DFT results

Q: What does hybrid DFT (HSE06) give for Li2CdSiS2Se2 (Cc) (-0.75% biaxial strain in the (001) plane)?
A: The calculated band gap is 3.11 eV.

Task: estimate the HLE16 result for LiCuZnHfS4 (P222) (uniaxial strain ∥ [010]: +2%, transverse dimensions constant).
Answer: calculated band gap 1.88 eV

Task: estimate the HSE12 result for Sr2Ag2PSb (P-6m2) (at 2 GPa).
Answer: calculated band gap 0.59 eV

Q: What does WC give for ordered Mg0.5Zn0.5O (C2/m) ((001) in-plane biaxial strain of -1.5%)?
A: The calculated band gap is 2.34 eV.
In the lab, Mg0.5Zn0.5O (alloy) shows a band gap of 4.5 eV (film).

Task: estimate the DFT-PBEsol result for Sc4Ti2N (I4/mmm).
Answer: calculated band gap 0.00 eV

Q: What does GW (G0W0 from PBE) give for ordered In0.25Al0.75P0.75As0.25 (Pmm2)?
A: The calculated band gap is 1.98 eV.

Q: What does EV93 give for C6H10S6 (C2) (under 6 GPa)?
A: The calculated band gap is 1.46 eV.

Task: estimate the hybrid DFT (HSE06) result for K2CoF6 (Fm-3m).
Answer: calculated band gap 2.34 eV

Q: What does hybrid DFT (HSE06) give for FePt2Ni (P4/mmm) ((001) in-plane biaxial strain of +1.5%)?
A: The calculated band gap is 0.00 eV.

Task: estimate the hybrid DFT (HSE06) result for La3AsS3 (P2_1/m).
Answer: calculated band gap 0.80 eV

Q: What does DFT (LDA) give for Ba4SiF4 (C2/m)?
A: The calculated band gap is 0.00 eV.

Task: estimate the vdW-DF-C09 result for AgBi (P6_3/mmc).
Answer: calculated band gap 0.00 eV
Experimentally, AgBi (phase not stated) has a band gap of 0 eV (a metal, no gap).

Q: What does rev-vdW-DF2 give for Zn2Al2S2Se3 (P-3m1)?
A: The calculated band gap is 0.42 eV.

Q: What does DFT-PBEsol give for TaNbB3 (Amm2)?
A: The calculated band gap is 0.00 eV.

Task: estimate the DFT (r2SCAN) result for cubic potassium hexabromotellurate(IV) (uniaxially strained by -3% along [001]).
Answer: calculated band gap 1.98 eV
When unstrained K2TeBr6 (P21/c) is measured, the optical gap is 2.17 eV (optical).

Q: What does DD-r2SCANH give for lanthanum copper oxysulfide (P4/nmm) (constrained to the LaCuOSe lattice)?
A: The calculated band gap is 3.05 eV.
Experimentally, unstrained LaCuOS (ZrCuSiAs type, P4/nmm) has a band gap of 3.1 eV (direct).